DFT results

formula, symmetry, case, experiment, method, remark, result
InPd3Sn2, P-6m2, external pressure of 4 GPa, -, AM05, -, calculated band gap 0.00 eV
ZnCN2, R-3m, -, "ZnCN2 (I-42d): volume = 13.16 Å³/atom (293 K, diffraction)", DFT (PBEsol), -, volume 10.4 Å³ per atom
Mn5Pd4, Immm, -, -, MACE-MPA-0 (machine-learned potential), not the ground state, lowest optical phonon at the zone centre (negative if imaginary) 50.52 cm⁻¹
Cu5La, F-43m, -, Cu5La (P6/mmm): formation enthalpy = -75.7 kJ/mol (298 K), HSE06 hybrid DFT, -, formation energy -0.12 eV per atom
IrPdSi2, P4mm, -, -, MACE-MPA-0 (machine-learned potential), without LO-TO splitting, highest zone-center phonon frequency 335 cm⁻¹
AlB2-type B2Mg, P6/mmm, -, -, HSE06 hybrid DFT, -, density of states within about 0.2 eV of the Fermi level 0.179 states/eV per atom; mean Fermi velocity 10.37 10⁵ m/s
AgBrO2Sr2, R-3m, -, -, SOGGA, -, formation energy -2.00 eV per atom
RuSc4, R-3m, -, -, PBEsol+DMFT, -, largest lasting moment of a d shell in the paramagnet 0.027 μB; largest instantaneous moment of a d shell 1.453 μB; mass enhancement of the quasiparticles 1.008
In5Y3, Cmmm, -, -, r2SCAN meta-GGA, -, formation energy -0.57 eV per atom
Al6CaIr2Sr, Amm2, -, -, r2SCAN meta-GGA, -, density 5.576 g/cm³; mean distance to the nearest neighbour 2.613 Å; lattice constant a 6.073 Å; lattice constant b 6.067 Å; lattice constant c 10.90 Å; mean distance from the Ir site to its 5 nearest neighbours 2.475 Å
RuCu2, P-3m1, -, -, PET-OMat-S (machine-learned potential), -, formation energy 0.20 eV per atom
CuNbSe3, C2/m, -, -, DFT (PBEsol), -, calculated band gap 0.00 eV
Hg3MgS2Se2, R3m, -2% (0001) biaxial strain, -, MACE-MPA-0 (machine-learned potential), -, volume 27.3 Å³ per atom
SiZr2, I4/mcm, uniaxially strained by +1.5% along [001], "unstrained SiZr2 (tetragonal, I4/mcm): band gap = 0 eV (metallic, no gap)", LAK, -, calculated band gap 0.00 eV
NaS3Ta, Pnma, external pressure of 3 GPa, -, HSE06 hybrid DFT, -, calculated band gap 0.30 eV
L12 Co3Ti, -, -3% (110) biaxial strain, -, DFT (PBEsol), -, net magnetic moment 0.12 μB per atom
Mg2O8Sb2Sr, R-3, +2.25% (0001) biaxial strain, -, r2SCAN meta-GGA, -, mean electron effective mass 0.38 electron masses
TiCo6Ge6, P6/mmm, -2% uniaxial strain along [11-20], -, MACE-MPA-0 (machine-learned potential), -, "energy relative to the unstrained cell 3.986 meV/atom; uniaxial stress, positive in tension -4.885 GPa"
S3Se2TeZn6, R3m, -, -, HSE06 hybrid DFT, -, calculated band gap 1.26 eV
GeNi4TiZn2, P4/mmm, "ordered, space group P4/mmm, 100% unlike pairs", -, TM, -, density of states within about 0.4 eV of the Fermi level 0.662 states/eV per atom
BaSrMnVO6, F-43m, -, -, DFT (PBEsol), -, density 6.257 g/cm³; mean distance to the nearest neighbour 2.078 Å; lattice constant a 7.680 Å; mean distance from the Mn site to its 6 nearest neighbours 1.923 Å
S2SeY2, C2, -, -, DFT (PBEsol), -, volume 26.4 Å³ per atom
Al7InP8, P-3m1, -, -, r2SCAN meta-GGA, -, volume 16.6 Å³ per atom
Al6Fe5, Immm, +1% (010) biaxial strain, -, r2SCAN meta-GGA, -, density of states within about 0.4 eV of the Fermi level 0.681 states/eV per atom; spin polarisation near the Fermi level -40.08 %; largest spin moment on one atom 2.180 μB
Ru3Si3Ti2W, Amm2, -, -, r2SCAN meta-GGA, -, density 8.705 g/cm³; mean distance to the nearest neighbour 2.478 Å; lattice constant a 3.622 Å; lattice constant b 10.84 Å; lattice constant c 6.480 Å; mean distance from the Ti site to its 11 nearest neighbours 2.776 Å
Co2NiZr2, Immm, -0.8% (001) biaxial strain, -, r2SCAN meta-GGA, -, volume 14.8 Å³ per atom
HfN3NbTi, P3m1, -, -, r2SCAN meta-GGA, -, density of states within about 0.2 eV of the Fermi level 0.372 states/eV per atom
CaCu2Ga4Y, Amm2, -, -, DFT (PBEsol), -, volume 17.3 Å³ per atom
CGaTaZr, P-6m2, -, -, DFT (PBEsol), -, formation energy -0.67 eV per atom
As4BGaIn2, I-42m, -, -, r2SCAN meta-GGA, -, calculated band gap 0.29 eV
CdMg3O4, Pmm2, -, -, MACE-MPA-0 (machine-learned potential), -, bulk modulus 96 GPa
FeNi5Pd2, I4/mmm, external pressure of 6 GPa, -, DFT (PBEsol), -, change in volume -2.580 %